First-principles data

Y5Au4Al (110) [P4/mmm] (7.5 Å thick) was studied in r2SCAN+SOC, where its vacuum work function equals 3.41 eV. The (110) surface of ZrCu2In [Fm-3m] (4.5 Å film) was studied in SG4, where its vacuum work function equals 4.05 eV. Within B1WC, CdAl4SbAs3Se [Pm] is found to have an absorption edge at α = 10 μm⁻¹ of 3.133 eV, a R(589 nm) of 28.15 %, a RI at 589 nm of 3.260, an extinction coefficient k at 589 nm of 0.012, a RI at 193 nm of 1.641 and an extinction coefficient k at 193 nm of 2.827. TaSn2 (0001) [P6_422] (12.3 Å thick) was studied in PBEsol, where its mean density of states in a window of roughly ±0.2 eV centred on E_F equals 0.907 states/eV per atom. A substitutional Pd impurity at the Ga site (Pd_Ga) (site 1 of 2) in CaGa4O7 [C2/c] (6.25% Pd doping) was studied in PBEsol, where its total spin moment per cell equals 1 μB and its maximum site-projected spin moment equals 0.449 μB. Within LDA, RuI3 [R-3] is found to have a mean density of states in a window of roughly ±0.2 eV centred on E_F of 1.199 states/eV per atom. Within HSE06, a substitutional Pt impurity at the Ta site (Pt_Ta) in tantala [Pmmn] (12.5% Pt doping) (remark: doubtful: a hybrid seldom loses a moment, so this one has probably kept a false state from its start) is found to have a theoretical maximum gap around the Fermi energy of 2.019 eV, a theoretical gap between the highest occupied and lowest unoccupied levels of 0.000 eV, a total spin moment per cell of 0.111 μB and a maximum site-projected spin moment of 0.035 μB. When undoped Ta2O5 (Amm2) is measured, the band gap is 4.0 eV (powder, diffuse reflectance). Within HSE06, Ca2ScIn3O8 [Cm] is found to have a ΔE_mix vs. Cmcm CaSc2O4 and Cmcm CaIn2O4 of 8.179 meV atom⁻¹.